Computed values

HSE06 run on Ba3 Fe2 O8 (space group R3̄m) finished: calculated band gap = 0.0 eV
OFR2 run on PdIn2 (space group I4/mcm) finished: calculated band gap = 0.0 eV
HISS+SOC run on Hf2 S4 Se2 Zr1 (space group Cm) finished: calculated band gap = 1.7 eV
HISS run on Nb4NiP (space group P4/mcc) finished: calculated band gap = 0.0 eV
r2SCAN run on Pd4 Sc1 Sn2 Y1 (112̄0) (space group R3̄m), 9.3 Å thick finished: calculated band gap = 0.0 eV
N12-SX run on orthorhombic KCN (space group Pmmn) finished: calculated band gap = 7.0 eV
HSE06 run on Ag1 Pd2 Sr2 (100) (space group P4/mbm), 18.5 Å thick finished: calculated band gap = 0.0 eV
PBEsol+DMFT run on C1 O2 Ti6 (001) (space group Pnnm), 8.9 Å thick finished: calculated band gap = 0.0 eV
HSE12s+SOC run on B4 Hf1 Ta1 (112̄0) (space group P6/mmm), 6.2 Å thick finished: calculated band gap = 0.0 eV
HSE06 run on Ga1 Mg4 Zn1, film with its surfaces parallel to the (110) planes, approximately 12 Å thick, with Si on the outermost Ga sites finished: calculated band gap = 0.0 eV
N12 run on inverse Heusler Mn₂CoGa (space group F4̄3m) (remark: doubtful) finished: calculated band gap = 0.0 eV [lab value: band gap 0 eV (metallic, no gap)]
HSE06 run on BaPbHf2O6 (space group Fm-3m) finished: calculated band gap = 4.4 eV
r2SCAN+rVV10 run on YFe6Si6 (space group P6/mmm), (10-11) surface, 11.1 Å film finished: calculated band gap = 0.0 eV
HSE06 run on Ag1 F1 (space group P6₃/mmc) (remark: doubtful: it relaxed to a cell whose proportions differ from the given one's by over 8%) finished: calculated band gap = 1.6 eV [lab value: Ag1 F1 (phase not stated): band gap 2.8 eV (single crystal, indirect)]
HISS run on Ba1 Ho2 O5 Pd1 (space group P4/mbm) finished: calculated band gap = 5.0 eV
HSE06 run on Ca1 O7 Sr2 V2 (space group Amm2) finished: calculated band gap = 0.0 eV